When BiYSe3 (#36) is calculated with LDA, the mean atomic volume is 27.1 Å³ per atom.
We ran r2SCAN+U on AlFeAc2O6 (#123) and found that its mean atomic volume is 12.1 Å³ per atom.
We ran r²SCAN on MgPdH6 (Fm-3m) and found that its mean atomic volume is 10.9 Å³ per atom.
We ran r²SCAN on LiCN (#186) and found that its mean atomic volume is 14.2 Å³ per atom. When LiCN (Pnma) is measured, the volume is 17.69 Å³/atom (diffraction).
When SnAgLi2 (#225) is calculated with r²SCAN, the mean atomic volume is 17.0 Å³ per atom. In the lab, it shows a volume of 17.68 Å³/atom (diffraction).
We ran r2SCAN+rVV10 on CaGeO6H6 (#146) and found that its mean atomic volume is 8.6 Å³ per atom.
When Cr2CaS4 (#227) is calculated with r²SCAN, the mean atomic volume is 20.9 Å³ per atom.
When Ho3Au3Bi4 (I-43d) is calculated with GGA-PBE, the mean atomic volume is 26.1 Å³ per atom.
We ran GGA-PBE on Al3P3N8 (#166) and found that its mean atomic volume is 8.5 Å³ per atom.
We ran r2SCAN+rVV10 on cubic double perovskite BiYBa2O6 and found that its mean atomic volume is 15.8 Å³ per atom. Experiment gives BiYBa2O6 (Fm-3m) a volume of 15.73 Å³/atom (diffraction).
When YLiSiO4 (#9) is calculated with r²SCAN, the mean atomic volume is 11.1 Å³ per atom.
When NiMgCaH4 (#198) is calculated with r²SCAN, the mean atomic volume is 10.7 Å³ per atom.
We ran r2SCAN+D3 on 3R-Nb2CS2 and found that its mean atomic volume is 15.7 Å³ per atom. When it is measured, the volume is 15.76 Å³/atom (diffraction).
When LiAuF4 (I4/mcm) is calculated with r2SCAN+rVV10, the mean atomic volume is 14.5 Å³ per atom. In experiments on LiAuF4 (C2/c), the volume is 12.22 Å³/atom (diffraction).
When Li2CdPb (F-43m) is calculated with r²SCAN, the mean atomic volume is 20.7 Å³ per atom. Measurements on it find a volume of 19.97 Å³/atom (diffraction).
We ran r2SCAN+rVV10 on W3KSe3 (#176) and found that its mean atomic volume is 22.8 Å³ per atom.